DFT results

C12H8N2O4 (P-1), 2 GPa by r²SCAN+D4 (remark: doubtful) -> hole mass (harmonic mean over directions) 5.344 m_e
TaNiGa intermetallic (P-62m) by r2SCAN meta-GGA -> formation energy -0.35 eV per atom
C4H10N2O4 (P2_12_12_1) by r²SCAN+D3(BJ) -> volume 7.7 Å³ per atom [measured: volume 8.11 Å³/atom (diffraction)]
NbPt (Pnma), on the lattice of NbCo by GGA-PBEsol -> density of states within about 0.4 eV of the Fermi level 0.656 states/eV per atom, shear modulus (Hill average) 127.3 GPa, Young's modulus (Hill average) 352.0 GPa, Poisson's ratio (Hill average) 0.382, longitudinal speed of sound in a polycrystal 6.170 km/s, transverse speed of sound in a polycrystal 2.695 km/s
Cs2MnCl4 (cesium tetrachloromanganate(II)) (I4/mmm) by DFT-LDA (remark: not the ground state) -> net magnetic moment 0.71 μB per atom
Ca2AuO2Cl (R-3m), (0001)-plane biaxial strain: -1% by rSCAN -> volume 18.6 Å³ per atom
RuB2 (Pmmn) by RPA@r²SCAN -> formation energy -0.26 eV per atom
ZnInGaSnN4 (Aem2), Cm order with 100% unlike pairs by AM05 (remark: doubtful: it includes the strain energy of another functional's geometry) -> formation energy -0.24 eV per atom
MnPtCu2 intermetallic (P4/mmm), 7.5 GPa by DFT-LDA -> calculated band gap 0.00 eV
Ti2Pt2InSb (titanium platinum indium antimonide) (I-42d), (001)-plane biaxial strain: +2.4% by HSE06 hybrid DFT -> strain normal to the (001) plane -2.410 %
Rb2Li2ZrTe4 (rubidium lithium zirconium telluride) (C222) by PET-MAD-S 1.6+D3(BJ) (machine-learned potential) -> volume 34.4 Å³ per atom
CrAl4 intermetallic (I4/m), non-spin-polarized by HSE06 hybrid DFT -> calculated band gap 0.00 eV
VP2O6F2 (P-3) by r²SCAN+D3(BJ) -> net magnetic moment 0.09 μB per atom
ZnAuAg3 intermetallic (Cm) by HSEsol -> calculated band gap 0.00 eV
elpasolite Cs2KVF6 by GGA-PBEsol -> density of states within about 0.2 eV of the Fermi level 0.824 states/eV per atom, spin polarisation near the Fermi level 100 %
CoPt5Zn4 intermetallic (P4/mmm), (001)-plane biaxial strain: -0.5% by r2SCAN meta-GGA -> density of states within about 0.2 eV of the Fermi level 0.323 states/eV per atom, spin polarisation near the Fermi level -27.71 %, largest spin moment on one atom 2.235 μB, energy relative to the unstrained cell 0.594 meV/atom, mean in-plane stress, positive in tension -1.309 GPa